First-principles data

PBEsol gives NbMoN2Br2 (space group #187) a volume of 15.4 Å3/atom.

PBEsol predicts that beta-ThNi2P2 has an enthalpy of formation of -1.12 eV atom⁻¹.

rev-vdW-DF2 gives GeBiSbS4 (space group R3m) (+2% biaxial strain in the (0001) plane) a strain perpendicular to the (0001) plane of -2.190 %.

LDA predicts that FeCoPt3Ni3 (space group P-4m2) has an enthalpy of formation of -0.06 eV atom⁻¹.

LDA predicts that chalcopyrite CdSiAs2 (space group I-42d) has a lowest ω_opt(Γ) (< 0 if imaginary) of 47.61 1/cm.

LDA predicts that NbWSSe3 (space group P3m1) (remark: doubtful: it includes the strain energy of another functional's geometry) has an enthalpy of formation of -0.82 eV atom⁻¹.

LDA predicts that Co5Pt3Ni2 (space group P2/m) has a mean distance between the cobalt site and the 12 closest atoms of 2.548 Å.

PBE predicts that BaSrRu2O6 (space group #123) (biaxially strained by -3% in the (001) plane) has a density of electronic states g(E) within roughly 0.2 eV on either side of the Fermi level of 0.693 states/eV per atom, an energy difference ΔE with respect to the unstrained lattice of 26.20 meV atom⁻¹ and a mean in-plane stress (negative in compression) of -8.821 GPa.

GLLB-SC gives an atomically thin sheet of WS2 (+1.6% in-plane biaxial strain) a calculated Eg^dir of 2.067 eV.

PBEsol+D3 gives GaAl3O6 (space group #148) (R-3 ordering, 12% unlike pairs) a calculated energy gap of 4.82 eV. When GaAl3O6 (alloy, R-3c) is measured, the band gap is 7.88 eV (film, XPS energy-loss onset).

PET-OMAD-S (machine-learned potential) gives ZrTiCu2 (space group #38) (remark: without LO-TO splitting) a maximum zone-center phonon frequency (no LO-TO splitting) of 253 1/cm.

PBE gives Pb2HfSnTe6 (space group #164) (pressurized to 3 GPa) a density of electronic states g(E) within roughly 0.2 eV on either side of the Fermi level of 0.572 states/eV per atom.